{"formula": "BiGa3O6", "sg": "Pnma", "xc": "r2SCAN+rVV10", "volume [Å^3/atom]": 11.0}
{"formula": "Mg3NbO5", "sg": "I4mm", "xc": "r2SCAN", "volume [Å^3/atom]": 12.9}
{"formula": "Sr5PtC2S2", "sg": "Pmmm", "xc": "r2SCAN", "volume [Å^3/atom]": 27.9}
{"formula": "RaTi2Sb2", "sg": "I4/mmm", "xc": "r2SCAN", "volume [Å^3/atom]": 29.6}
{"formula": "Cu5O4", "sg": "Cmmm", "xc": "r2SCAN+U", "volume [Å^3/atom]": 11.2}
{"formula": "AgGaNb2S5", "sg": "Pmmm", "xc": "r2SCAN+rVV10", "volume [Å^3/atom]": 18.6}
{"formula": "Li4TiMo12S16", "sg": "P-1", "xc": "r2SCAN", "volume [Å^3/atom]": 17.2}
{"formula": "Ga4O5", "sg": "Pnma", "xc": "r2SCAN", "volume [Å^3/atom]": 14.2}
{"formula": "HfNbSi2", "sg": "P21/c", "case": "ISPIN = 1", "xc": "r2SCAN", "volume [Å^3/atom]": 16.4}
{"formula": "Ti3Ru3OsSb2", "sg": "R3m", "xc": "r2SCAN", "volume [Å^3/atom]": 16.3}
{"formula": "ZrNiAg2", "sg": "Pmma", "xc": "r2SCAN", "volume [Å^3/atom]": 16.8}
{"formula": "W2RuC", "sg": "P63/mmc", "xc": "r2SCAN", "volume [Å^3/atom]": 12.7}
{"formula": "YAg3", "sg": "I4/mmm", "case": "ISPIN = 1", "xc": "r2SCAN", "volume [Å^3/atom]": 20.1}
{"formula": "ScHgAl", "sg": "F-43m", "xc": "SCAN", "volume [Å^3/atom]": 21.6}
{"formula": "SrLaFeMoO6", "sg": "P-42c", "xc": "r2SCAN+U", "volume [Å^3/atom]": 12.5}
{"formula": "sarcopside-type trinickel bis(orthophosphate)", "xc": "r2SCAN+U", "volume [Å^3/atom]": 10.7, "observed": "volume 10.65 Å³/atom (diffraction)"}